Computed values

When NbWS$_{2}$Se$_{2}$ [P3m1] is calculated with PBE+D3(BJ), the heat of formation is -0.88 eV atom⁻¹.
We ran MACE-MPA-0 (machine-learned potential) on NaCl-type tin antimonide (uniaxial strain ∥ [001]: -0.5%) and found that its energy difference ΔE with respect to the unstrained lattice is 0.275 meV atom⁻¹ and its axial stress under uniaxial loading (tensile positive) is -0.607 GPa.
We ran PBE on Cr2Al5Sn [C2/m] and found that its cell volume per atom is 15.7 Å3/atom.
We ran PBE on Ga$_{2}$AlNSb$_{2}$ [P3m1] and found that its cell volume per atom is 23.6 Å3/atom.
We ran Tersoff (force field) on low quartz (silicon(IV) oxide) ((0001) plane strained biaxially by -3%) and found that its cell volume per atom is 13.3 Å3/atom. In the lab, unstrained SiO2 (P3121) shows a volume of 12.56 Å³/atom (diffraction).
We ran PBEsol on rutile hafnium(IV) oxide (TiO2 (rutile) type input geometry) and found that its ΔE (vs. Pa$\bar{3}$ phase) is -104.1 meV atom⁻¹.
When aluminum(III) oxide [R$\bar{3}$] (-4.5% (0001) biaxial strain, out-of-plane dimension fixed) is calculated with PBE (remark: doubtful), the directionally averaged hole effective mass (harmonic mean) is 1.259 mₑ.
When TiTaAlC [P$\bar{3}$m1] ((0001) plane strained biaxially by -1.5%) is calculated with rev-vdW-DF2, the DOS near E$_{F}$ (about ±0.2 eV) is 0.265 states/eV per atom.
When Sc$_{2}$TlPAs$_{2}$ [P$\bar{6}$m2] is calculated with PBEsol, the heat of formation is -0.41 eV atom⁻¹.
When HfMoCN [P3m1] is calculated with r2SCAN, the DOS near E$_{F}$ (about ±0.2 eV) is 0.362 states/eV per atom and the mean carrier speed at the Fermi energy is 3.556 10⁵ m/s.
When zinc-blende InP [F-43m] is calculated with PBE, the Hill-averaged shear modulus G$_{H}$ is 31.33 GPa, the aggregate Young's modulus Y (VRH) is 79.97 GPa, the C$_{11}$ is 86.95 GPa, the C$_{12}$ is 45.87 GPa and the C$_{44}$ is 41.58 GPa. Experiment gives it a shear modulus of 36.5 GPa (zincblende, isotropic polycrystal average), a Young's modulus of 95 GPa (polycrystal), a C11 of 102.2 GPa (zinc blende, 300 K), a C12 of 56.1 GPa (zincblende, 300 K) and a C44 of 44.2 GPa (zinc-blende, single crystal, 298 K, average of three measurements, ultrasound velocity).
We ran CHGNet 0.3.0 (machine-learned potential) on LaTi$_{2}$BiO$_{6}$ [R32] (remark: without LO-TO splitting) and found that its ω$_{max}$(Γ) is 531 cm^-1.
We ran PET-OMAD-S (machine-learned potential) on Pb$_{3}$SnS$_{2}$Se$_{2}$ [Pmmm] (uniaxial strain ∥ [100]: -2%) and found that its energy difference ΔE with respect to the unstrained lattice is 1.334 meV atom⁻¹ and its axial stress under uniaxial loading (tensile positive) is -0.792 GPa.
We ran optB88-vdW on CaPbTe$_{2}$ [P4/mmm] ((001) plane strained biaxially by +1.6%) and found that its cell volume per atom is 35.5 Å3/atom.
When ZrNbC$_{2}$ [R$\bar{3}$m] (uniaxial strain ∥ [0001]: +0.75%) is calculated with PBE, the total DOS at the Fermi energy is 0.339 states/eV per atom, the mean carrier speed at the Fermi energy is 6.657 10⁵ m/s, the energy difference ΔE with respect to the unstrained lattice is 0.814 meV atom⁻¹ and the axial stress under uniaxial loading (tensile positive) is 3.126 GPa.
We ran HSE06@PBE on InGaS$_{2}$ [P3m1] (constrained to the InGaSe$_{2}$ lattice) and found that its calculated lowest direct bandgap is 1.229 eV.
We ran MACE-MPA-0 (machine-learned potential) on IrAu2CdZn4 [R-3m] (remark: without LO-TO splitting) and found that its ω$_{max}$(Γ) is 163 cm^-1.
When ZnWO$_{3}$ [R$\bar{3}$c] is calculated with r2SCAN (remark: doubtful: it includes the strain energy of another functional's geometry), the heat of formation is -1.66 eV atom⁻¹.
When corundum-type dititanium trioxide ((0001) plane strained biaxially by +3%) is calculated with PBEsol, the cell length a is 5.196 Å, the c is 13.45 Å, the mass density is 4.554 g/cc, the ⟨d$_{NN}$⟩ is 2.026 Å, the shortest O–neighbor distance in the first coordination shell is 2.026 Å and the longest O–X distance (X = first-shell neighbor) is 2.072 Å. In experiments on unstrained Ti2O3 (D5_1, R-3c), a = 5.139, c = 13.659 Å. In experiments on unstrained Ti2O3 (hexagonal, R-3c), the density is 4.6 g/cm³ (theoretical density).
When Ni$_{4}$Zn$_{3}$Si$_{3}$ [Pm] is calculated with SevenNet-0 (machine-learned potential) (remark: without LO-TO splitting), the ω$_{max}$(Γ) is 386 cm^-1.
When PbCaV$_{2}$O$_{6}$ [P4/mmm] is calculated with SevenNet-0 (machine-learned potential), the C$_{44}$ is 63.55 GPa.
When Pt$_{7}$Si$_{4}$ [Imm2] is calculated with optB88-vdW, the cell volume per atom is 15.3 Å3/atom.
When LiAsSe2 [R-3m] is calculated with PBEsol, the lowest optical phonon frequency at Γ (imaginary shown as negative) is 56.59 cm^-1.
We ran HSE06@PBE on Ga$_{2}$Al$_{2}$GeO$_{8}$ [C2/m] (uniaxial strain ∥ [010]: -0.5%) and found that its calculated lowest direct bandgap is 4.946 eV.
When TaVMoO8 [Cm] (+1% uniaxial strain along [001]) is calculated with HSE06, the calculated band gap is 2.32 eV.
When titanium(IV) oxide [Fm$\bar{3}$m] (constrained to the ZrO$_{2}$ lattice) is calculated with PBEsol, the lowest optical phonon frequency at Γ (imaginary shown as negative) is -255.8 cm^-1, the mean high-frequency relative permittivity is 11.33, the orientationally averaged refractive index in the long-wavelength limit is 3.365 and the Δn (n$_{e}$ − n$_{o}$) is 0.000. When unstrained TiO2 (phase not stated) is measured, the refractive index is 2.7 (at 632 nm, 298 K). When unstrained TiO2 (rutile, P42/mnm) is measured, the electronic permittivity is 7.37 (weighted mean over directions) and the size of the birefringence is 0.287 (visible).
We ran PBEsol on TiCu$_{2}$Al [P4mm] and found that its calculated band gap is 0.00 eV.
When rock-salt YAs [Fm-3m] is calculated with PBE, the cell volume per atom is 24.7 Å3/atom. Measurements on it find a volume of 24.21 Å³/atom (diffraction).
We ran PBE0@PBE on 6H-carborundum [P6$_{3}$mc] ((11$\bar{2}$0) plane strained biaxially by -2.4%) and found that its calculated lowest direct bandgap is 4.806 eV. As measured, unstrained SiC (cubic, F-43m) has a smallest direct gap of 6.0 eV (300 K).
When Mg$_{2}$CrNO$_{6}$ [Cmcm] is calculated with PBE+U, the maximum spin magnetic moment on a single atom is 2.910 μB.
We ran PBEsol+D3(BJ) on LuAuGe [P63mc] and found that its calculated band gap is 0.00 eV.
When AgCu$_{2}$Sn [Amm2] ((100) plane strained biaxially by -1%) is calculated with SevenNet-0 (machine-learned potential), the energy difference ΔE with respect to the unstrained lattice is 0.722 meV atom⁻¹ and the avg. in-plane stress (+ = tension) is -0.773 GPa.